CaCd2S3 in No. 65, using the SrCd2S3 cell parameters by PBEsol → average nearest-neighbor distance 2.639 Å, mean bond length between the Ca site and its 8 nearest neighbours 3.146 Å
SnS (tin monosulfide) in No. 62, +2% uniaxial strain parallel to [001] by GW (G0W0 from PBE) (remark: doubtful: the k-points may have missed a band edge, or a crossing of bands) → computed band gap E_g 0.8 eV [measured: unstrained SnS (Pnma): band gap = 1.1 eV]
Hg2PCl in No. 156, using the Cd2PCl cell parameters by PBEsol → average nearest-neighbor distance 2.528 Å, average distance from the Hg site to its first coordination shell 2.604 Å
KFeSSe in Cc, +1.2% biaxial strain in the (001) plane by PBE (remark: not the ground state) → cell length a 7.259 Å, b-axis lattice constant 11.69 Å, c 5.468 Å, mass density 3.197 g cm⁻³, average nearest-neighbor distance 2.507 Å, shortest Se nearest-neighbour distance 2.329 Å
HfWZrC3 in No. 164, under an applied pressure of 15 GPa by PBE → DOS within ~0.4 eV of E_F 0.250 states/eV per atom
Ga7P2As5 in No. 160 by PET-OMAD-S (machine-learned potential) (remark: without LO-TO splitting) → maximum zone-center phonon frequency (no LO-TO splitting) 356 cm^-1
TiTaCo6 in No. 123, -3% uniaxial strain parallel to [100] by SevenNet-0 (machine-learned potential) → cell volume per atom 12 Å³ per atom
CuBr (copper(I) bromide) in No. 194 by HSE06 → computed band gap E_g 2.1 eV [measured: CuBr (zinc blende, F-43m): band gap = 3.05 eV (298 K)]
VSiC2 in No. 186 by PBE → DOS within ~0.2 eV of E_F 0.531 states/eV per atom
ordered GeS0.5Se0.5 in No. 11 by HSE06@PBE (remark: doubtful: the step to a band edge, which was taken from another method's bands, may not hold here) → computed smallest direct gap 1.602 eV [measured: GeS0.5Se0.5 (alloy, Pnma): smallest direct gap = 1.38 eV (polarised absorption and photoreflectance)]
HgPNI2 in No. 38, under an applied pressure of 2 GPa by rev-vdW-DF2 → cell volume per atom 28 Å³ per atom
ordered Ba0.5Ca0.5HfO3 in No. 6 by HSE06@PBE → computed smallest direct gap 5.686 eV